rVV10 run on ZnSbI in No. 63 finished: calculated gap between filled and empty levels = 0.138 eV
r2SCAN meta-GGA run on GaCu2Mn in No. 123, Sn on the Ga site, 1 out of 8 finished: lattice constant a = 3.739 Å, lattice constant c = 3.741 Å, mean distance from the doped site to its 12 nearest neighbours = 2.703 Å, change in volume per atom = 1.981 %
HSE06 hybrid DFT run on Zn9CaSr2 in No. 12 finished: density of states within about 0.4 eV of the Fermi level = 0.394 states/eV per atom
HSE06+D3(BJ) run on SnHf2Se4Te2 in No. 156, In on the Hf site (next to 3 Se and 3 Te), 1 out of 8 finished: density of states within about 0.4 eV of the Fermi level = 0.137 states/eV per atom
DFT (PBEsol) run on Ni3CoB2 in No. 42 finished: density of states within about 0.4 eV of the Fermi level = 0.781 states/eV per atom, spin polarisation near the Fermi level = -14.93 %, largest spin moment on one atom = 0.538 μB
OFR2 run on Pd5Cu2Sb in Fmmm, neutral Pd vacancy (site 1 of 3), 32-atom cell, from the pure elements (remark: doubtful: it includes the strain energy of another functional's geometry) finished: formation energy = 0.87 eV
HSE06 hybrid DFT run on GaLi3Cs2O4 in No. 72 finished: calculated widest gap near the Fermi level = 5.493 eV, calculated gap between filled and empty levels = 5.493 eV
HSE06 hybrid DFT run on Mg3ScZn8 in P3m1, neutral Zn vacancy (site 3 of 4), 36-atom cell, from the pure elements (remark: doubtful: it includes the strain energy of another functional's geometry) finished: formation energy = 0.92 eV
optB88-vdW run on Pt2Te3 in No. 12, Ge on the Pt site (next to 3 Pt and 3 Te), 1 out of 12 finished: density of states within about 0.4 eV of the Fermi level = 0.362 states/eV per atom
r2SCAN+SOC run on TlHf2C MAX phase, Sn on the Tl site, 1 out of 8 finished: substitution energy = -0.49 eV
r2SCAN+rVV10 run on Cd2Zn3Te5 in Cm, neutral H interstitial, 30-atom cell, from the pure elements (remark: doubtful: it includes the strain energy of another functional's geometry) finished: formation energy = 1.96 eV
r2SCAN50 run on aluminum nitride, Na on the Al site, 1 out of 24 (remark: doubtful: the run may have ended in a false, metastable or unconverged electronic or spin state) finished: calculated widest gap near the Fermi level = 3.329 eV, calculated gap between filled and empty levels = 0.000 eV, largest spin moment on one atom = 0.660 μB [experiment: undoped AlN (wurtzite, P63mc): band gap 6.2 eV (298 K)]
PBEsol+SOC run on Pu in Fddd, (100) surface, 9.6 Å film finished: density of states within about 0.2 eV of the Fermi level = 2.703 states/eV per atom
DFT (PBEsol) run on titanium dioxide(001) surface in No. 62, 4.5 Å thick film finished: calculated smallest direct gap = 2.246 eV [experiment: bulk TiO2 (anatase, I41/amd): smallest direct gap 3.98 eV (experiment quoted from earlier work)]
r2SCAN meta-GGA run on NbMo2VO8 in No. 65, neutral missing Mo atom, 24-atom supercell (remark: not the ground state) finished: mean outward shift of the defect site's first shell of neighbours = 0.125 Å, largest shift of a host atom = 0.217 Å
DFT-LDA run on Si5C in No. 187, O on the C site, O doping level: 16.7% finished: density of states within about 0.4 eV of the Fermi level = 0.160 states/eV per atom